* FeNi2O4 in No. 227, under biaxial strain of +1.5% in the (001) plane: DFT (PBE) (remark: doubtful) volume 9.6 A^3/atom
* WMoS4 in No. 160, under biaxial strain of +2.25% in the (0001) plane: PET-OMat-S+D3(BJ) (machine-learned potential) volume 18.1 A^3/atom
* InGaN2 in No. 8, uniaxial strain ε = -1% along [001]: GFN1-xTB (tight binding) volume 14.9 A^3/atom
* In2Ga2SSe3 in R3m: PET-OMAD-S+D3(BJ) (machine-learned potential) volume 24.3 A^3/atom
* ZrTiC2 in No. 166: DFT (LDA) volume 11.0 A^3/atom
* InBNP in No. 156: DFT (LDA) volume 15.7 A^3/atom
* BaTaO3 in Pm-3m: DFT (PBEsol) volume 13.5 A^3/atom
* B20 manganese monosilicide: PET-OMat-S (machine-learned potential) volume 11.6 A^3/atom; vs experimental value: volume = 11.82 Å³/atom (diffraction)
* B2NP in P-6m2, at 4.5 GPa: GFN1-xTB (tight binding) (remark: doubtful: it relaxed to a cell whose proportions differ from the given one's by over 8%) volume 11.6 A^3/atom
* ScGaAl2O6 in No. 146, under biaxial strain of +1.5% in the (0001) plane: CHGNet 0.3.0 (machine-learned potential) volume 10.0 A^3/atom
* Cr3V2O8 in No. 4: PBE+U volume 11.4 A^3/atom
* Cu3GaN in No. 221: PET-OMAD-S (machine-learned potential) volume 12.0 A^3/atom
* SnSiGe2 in No. 186, under biaxial strain of -1.6% in the (0001) plane: DFT (PBEsol) volume 24.3 A^3/atom
* TiSi3C4 in No. 25: rev-vdW-DF2 volume 12.4 A^3/atom
* Ba2ZrTiO6 in No. 123: PET-OMAD-S (machine-learned potential) volume 13.6 A^3/atom
* Ga3SbPAs in No. 156: DFT (PBE) volume 24.8 A^3/atom